[MACE-MPA-0+D3(BJ) (machine-learned potential)] Mg4 O8 Pb1 Si1 (space group No. 156): lowest optical phonon at the zone centre (negative if imaginary) = 86.18 cm⁻¹
[r2SCAN+rVV10] indium bismuthide (space group No. 136): volume = 40 Å³/atom; vs observed: InBi (P4/nmm): volume 29.88 Å³/atom (diffraction)
[DFT (LDA)] Al1 Au1 Ta2 (space group No. 139): energy of formation = -0.3 eV/atom
[EAM (force field)] Ag3 Co3 W2 (space group No. 38): volume = 15 Å³/atom
[MACE-MPA-0 (machine-learned potential)] Ba3 O9 Sc4 (space group No. 148) (remark: without LO-TO splitting): top optical phonon = 686 cm-1
[hybrid DFT (HSE06)] Co2 Hf1 Ni1 O6 (space group No. 146), +1.6% biaxial strain in the (0001) plane: computed band gap = 2.8 eV
[HSE06+D3] C6H12N3OP (space group No. 160), at 4 GPa: mean electron mass = 0.90 m_e
[DFT (LDA)] Hf1 Te6 Ti2 (space group No. 163) (remark: doubtful: it includes the strain energy of another functional's geometry): energy relative to the P-31m order with 67% unlike pairs = -0.355 meV/atom
[HISS] Ag1 Cu5 Ni2 (space group No. 12), +2% biaxial strain in the (010) plane: density of states within about 0.2 eV of the Fermi level = 0.217 states/eV per atom, spin polarisation near the Fermi level = -7.17 %, largest spin moment on one atom = 0.963 μB
[HISS] Ag1 Pd5 (space group No. 12): density of states within about 0.2 eV of the Fermi level = 0.944 states/eV per atom
[optB88-vdW] Mo7 Ni2 Rh1 (space group No. 156), on the lattice of Ru7RhNi2: density of states within about 0.2 eV of the Fermi level = 0.942 states/eV per atom
[DFT (r2SCAN)] As1 S4 Sc4 (space group No. 12): energy of formation = -2.1 eV/atom